WSnO4 [No. 123], +1.2% biaxial strain parallel to (110) / GGA-PBE / theoretical band-gap energy: 0.00 eV [experimental value: unstrained WSnO4 (β, cubic, P213): band gap 2.6 eV]
ordered Mg0.5Cd0.25Zn0.25S [No. 99] / mBJ / direction-averaged hole mass mh (harmonic mean): 0.539 mₑ
Hf2Ni3Si4 [Cmce], +2% biaxial strain in the (001) plane / PET-MAD-S 1.6 (machine-learned potential) / volume: 13.6 Å3/atom
Ba2BiTaO6 [No. 148] / SevenNet-0 (machine-learned potential) / volume: 16.2 Å3/atom
MoW2NbC4 [Pmm2] / MACE-MPA-0 (machine-learned potential) / B0: 409 GPa
Ca2Ni3O5 [No. 71] / CHGNet 0.3.0 (machine-learned potential) (remark: without LO-TO splitting) / highest optical phonon frequency at Γ: 503 1/cm
FePtPdNi [No. 65] / EAM (force field) / Voigt–Reuss–Hill shear modulus: 48.58 GPa / E_Hill: 134.7 GPa
LaAlO3 [No. 156] / DFT-LDA (remark: doubtful: it includes the strain energy of another functional's geometry) / formation energy: -3.09 eV/atom [experimental value: LaAlO3 (perovskite, R-3c): formation enthalpy -1801.6 kJ/mol (298 K)]
Na2CrFeF6 [C2/m], -2% biaxial strain in the (001) plane / GGA-PBE (remark: doubtful) / mean density of states in a window of roughly ±0.2 eV centred on EF: 0.480 states/eV per atom
TaNbS5 [No. 38], at 3 GPa / r²SCAN / mean density of states in a window of roughly ±0.2 eV centred on EF: 0.516 states/eV per atom
ScBiO2Te [No. 107] / GGA-PBEsol / unit-cell edge length a: 3.815 angstrom / lattice parameter c: 12.25 angstrom / mass density: 7.700 g/cc / avg. NN distance rNN: 2.394 angstrom / shortest center-to-vertex distance in the Bi coordination polyhedron: 2.319 angstrom / d_max from Bi to its first coordination shell: 2.319 angstrom
SiTi [No. 225], -1.5% (001) biaxial strain, out-of-plane dimension fixed / GGA-PBEsol (remark: doubtful: it includes the strain energy of another functional's geometry) / elastic strain energy: -5.204 meV/atom
CoPt2Cu [No. 187] / GGA-PBE / mass density: 15.38 g/cc / avg. NN distance rNN: 2.651 angstrom / unit-cell edge length a: 2.723 angstrom / lattice parameter c: 8.615 angstrom / ⟨dNN⟩ (Pt site, 12-fold coordination): 2.695 angstrom
Cs2ZrBr3I3 [No. 160] / TPSS / volume: 45.5 Å3/atom
AgCu2Sn [Amm2], +1.5% biaxial strain in the (100) plane / PET-MAD-S 1.6 (machine-learned potential) / volume: 16.0 Å3/atom
Bi3SbTe6, 2D slab, uniaxial strain of +1.2% parallel to the shortest primitive vector / revPBE+D3(BJ) / theoretical band-gap energy: 0.83 eV
NbSSe [No. 187] / GGA-PBE / mean density of states in a window of roughly ±0.2 eV centred on EF: 0.891 states/eV per atom
K5NaS3 [No. 189] / GGA-PBE (remark: doubtful) / direction-averaged hole mass mh (harmonic mean): 0.919 mₑ
Na2MnZnSb2 [No. 115], +1% biaxial strain parallel to (001) / GGA-PBE / magnetization M: 0.00 μB per atom
TiMn2 Laves phase, -1.5% biaxial strain parallel to (0001) / PET-OMat-S (machine-learned potential) / volume: 12.4 Å3/atom [experimental value: unstrained TiMn2 (P63/mmc): volume 13.27 Å³/atom (diffraction)]
SnSi4CGe4 [No. 160], at 1 GPa / GGA-PBEsol / relative volume change: -1.219 %
Sc2InN3 [I4/mmm], -1% biaxial strain in the (001) plane / PET-MAD-S 1.6 (machine-learned potential) / volume: 11.6 Å3/atom
ordered Sn0.25Ge0.5Si0.25O2 [No. 59] / r²SCAN / formation energy: -2.06 eV/atom
SnPtS4 [No. 12] / PBE+D3(BJ) / theoretical minimum direct band gap: 1.266 eV